Computed values

Al₂KO₆Ta (R3̄), temperature: 300 / Boltzmann equation in PET-MAD, on a structure that the potential relaxed and DFT didn't / MLIP-BTE fraction of phonon thermal conductivity arising from intermode tunneling at 300 K 8 % / fraction of the scattering of heat-carrying phonons arising from four-phonon (4ph) processes at 300 K in a Boltzmann transport calculation with a machine learning interatomic potential (MLIP) 6 % / phonon mean free path at 50% cumulative lattice thermal conductivity at 300 K (BTE, machine-learning potential) 18.1 nm
PtSe₂ (P3̄m1) / r2SCAN / magnetization M 0.0 μB/atom
AuKSe (Cmcm) / HSE06 / volume per atom 32 Å3/atom [lab value: volume = 29.27 Å³/atom (diffraction)]
O₃W (P6₃) / HSE06 / theoretical minimum vertical gap between the valence and conduction bands 3.71 eV [lab value: O3W (P21/c): smallest direct gap = 3.5 eV (direct optical gap, photoelectrochemical)]
Ag₂Si₂Y (I4/mmm) / r2SCAN / density ρ 6.52 g/cm³ / energy relative to competing phases -19 meV atom⁻¹ / E_coh per atom 4.26 eV/atom / total DOS at the Fermi energy 0.19 per eV per atom
AsBr₁₂Ga₄Rb₃ (I23) / an optimally tuned hybrid (PBE-based) / tuned short-range exact-exchange admixture 44.5 % / spread of the WF selected for tuning 1.78 Å²
ScAg2 (I4/mmm) / isotropic Eliashberg theory in r²SCAN / isotropic Eliashberg Tc (r2SCAN) 0.0 K
NaAsTe2 (C2/c) / an independent-particle absorption spectrum (r²SCAN, shifted to HSE06's gap) / high-frequency dielectric constant ε∞ in the independent-particle approximation 11.23 / zero-frequency birefringence at the independent-particle level 1.398 / long-wavelength refractive index (IPA) 3.35 / polarization anisotropy of the absorption onset 0.39 eV / theoretical optical absorption edge minus bandgap 0.16 eV
Au₂CdTi (Fm3̄m) / PBE / density ρ 12.71 g/cm³ / energy relative to competing phases 47 meV atom⁻¹ / E_coh per atom 3.33 eV/atom / total DOS at the Fermi energy 0.59 per eV per atom
I₃LuRb (P6₃/mmc) / r²SCAN+rVV10 / E_form -1.4 eV/atom
O₅SiSrTi (C2/c) / r2SCAN / K0 140 GPa
F₆HgNi (R3̄m), temperature: 300 / PET-OMat, anharmonic (SCPH), at 300 K (on a structure that the potential relaxed and DFT didn't) / MLIP-based SCPH volume V at T = 300 K 13.98 Å3/atom
Re₆Se₁₁Sn₂ (R3̄c) / r2SCAN / E_form -0.4 eV/atom
IrMgP (Pmc2₁) / r2SCAN / density ρ 8.34 g/cm³ / energy relative to competing phases 19 meV atom⁻¹ / E_coh per atom 4.76 eV/atom / total DOS at the Fermi energy 0.41 per eV per atom
B₂CaNi₂ (I4/mmm) / r2SCAN / volume per atom 12 Å3/atom
Sc2TcIn (Fm-3m) / r2SCAN / volume per atom 19 Å3/atom